According to HSE06, a substitutional Br impurity at the P site (Br_P) in chalcopyrite ZnSnP2 (doped with 12.5% bromine) has a computed maximum gap around the Fermi energy of 0.650 eV and a computed occupied-unoccupied gap of 0.650 eV. As measured, undoped ZnSnP2 (chalcopyrite, I-42d) has a band gap of 1.66 eV (at Γ). According to r2SCAN, ordered PbS0.5Se0.5 (space group Pm, No. 6) has a computed maximum gap around the Fermi energy of 0.665 eV and a computed occupied-unoccupied gap of 0.665 eV. As measured, PbS0.5Se0.5 (alloy, Fm-3m) has a band gap of 0.33 eV (300 K). According to HSE06, a substitutional Cl impurity at the O site (Cl_O) (site 1 of 3) in high-pressure δ-V2O5 (doped with 5% chlorine) (remark: doubtful) has a computed maximum gap around the Fermi energy of 1.293 eV. As measured, undoped V2O5 (Pmmn) has a band gap of 2.1 eV. According to BEEF-vdW, SnGe3Si2N8 (space group C2/m, No. 12) has a computed maximum gap around the Fermi energy of 1.762 eV and a computed occupied-unoccupied gap of 1.762 eV. According to PBEsol, a substitutional Ta impurity at the Nb site (Ta_Nb) in KNbO3 (space group Amm2, No. 38) (substituted fraction x = 1/8) has a computed maximum gap around the Fermi energy of 1.957 eV and a computed occupied-unoccupied gap of 1.957 eV. At the r²SCANh level, Cd3ZnS3Se (space group Amm2, No. 38) shows a computed maximum gap around the Fermi energy of 1.850 eV and a computed occupied-unoccupied gap of 1.850 eV. At the HSE03 level, a neutral missing Te atom (V_Te) (site 1 of 2) in TaTe2H (space group R3m, No. 160) (28-atom host supercell) shows a computed maximum gap around the Fermi energy of 0.601 eV and a computed occupied-unoccupied gap of 0.601 eV. At the HSE06 level, a neutral missing F atom (V_F) (4-fold site) in CsCOF3 (space group P21/c, No. 14) (24-atom host supercell) shows a computed maximum gap around the Fermi energy of 3.258 eV, a computed occupied-unoccupied gap of 3.258 eV, a total magnetic moment per cell of 1 μ_B and a maximum spin magnetic moment on a single atom of 0.212 μ_B. At the PBEsol+D3(BJ) level, a neutral missing Se atom (V_Se) in Cd3S2Se (space group P63mc, No. 186) (36-atom host supercell) shows a computed maximum gap around the Fermi energy of 0.999 eV and a computed occupied-unoccupied gap of 0.999 eV. According to HSE06, Ba2ScBiO6 (space group Fm-3m) has a computed maximum gap around the Fermi energy of 3.664 eV and a computed occupied-unoccupied gap of 3.664 eV. According to r²SCAN+D3(BJ), Se substituting for O (site 1 of 2) in Al2O3 (space group Pbcn) (1 in 24) has a computed maximum gap around the Fermi energy of 4.471 eV and a computed occupied-unoccupied gap of 4.471 eV. Measurements on undoped Al2O3 (phase not stated) find a band gap of 8.7 eV (approximate value). At the r2SCAN level, KNiIrCl6 (space group P312, No. 149) shows a computed maximum gap around the Fermi energy of 1.897 eV and a computed occupied-unoccupied gap of 1.897 eV. At the HSE06 level, a neutral missing Mo atom (V_Mo) in CrMoF6 (space group R-3, No. 148) (32-atom host supercell) (remark: doubtful) shows a computed maximum gap around the Fermi energy of 1.075 eV. At the HSE06 level, a substitutional Cl impurity at the Se site (Cl_Se) (site 1 of 2) in BeZnSe2 (space group Pna21, No. 33) (substituted fraction x = 1/16) shows a computed maximum gap around the Fermi energy of 1.615 eV, a computed occupied-unoccupied gap of 0.701 eV, a total magnetic moment per cell of 1 μ_B and a maximum spin magnetic moment on a single atom of 0.141 μ_B. At the DD-r²SCANH level, a substitutional S impurity at the O site (S_O) (site 2 of 3) in BaO6Cl2 (space group Fdd2, No. 43) (substituted fraction x = 1/24) shows a computed maximum gap around the Fermi energy of 7.043 eV and a computed occupied-unoccupied gap of 7.043 eV. According to r2SCAN, a substitutional Ru impurity at the Ga site (Ru_Ga) in B1 GaN (substituted fraction x = 1/16) has a computed maximum gap around the Fermi energy of 0.260 eV. In experiments on undoped GaN (wurtzite, P63mc), the band gap is 3.44 eV (300 K).